Simulation summary

When NaGaIn$_{2}$Cl$_{6}$ (R$\bar{3}$, No. 148) is calculated with DFT-HSE06, the volume is 27 Å³ per atom. When ZrTiPt (P4/nmm, No. 129) is calculated with r2SCAN-L, the volume is 18 Å³ per atom. We ran MACE-MPA-0 (machine-learned potential) on Ba$_{2}$ScLiO$_{4}$ (P4/mmm, No. 123) and found that its volume is 18 Å³ per atom. When unstrained TaV2 (Fd-3m) is measured, the volume is 15.29 Å³/atom (diffraction). We ran PET-OMat-S (machine-learned potential) on C15 TaV2 (Fd-3m) (-2% uniaxial strain along [110]) and found that its volume is 15 Å³ per atom. We ran PET-OMat-S (machine-learned potential) on V$_{2}$IrC (R3m, No. 160) (+0.5% uniaxial strain parallel to [11$\bar{2}$0]) and found that its volume is 12 Å³ per atom. We ran DFT-PBEsol on In$_{5}$AlAs$_{3}$Bi$_{3}$ (P3m1, No. 156) and found that its volume is 32 Å³ per atom. We ran optB88-vdW on Al$_{5}$P$_{2}$As$_{2}$Bi (R3m, No. 160) and found that its volume is 24 Å³ per atom. When NaLaSn$_{2}$O$_{6}$ (R3, No. 146) is calculated with DFT-PBEsol, the volume is 13 Å³ per atom.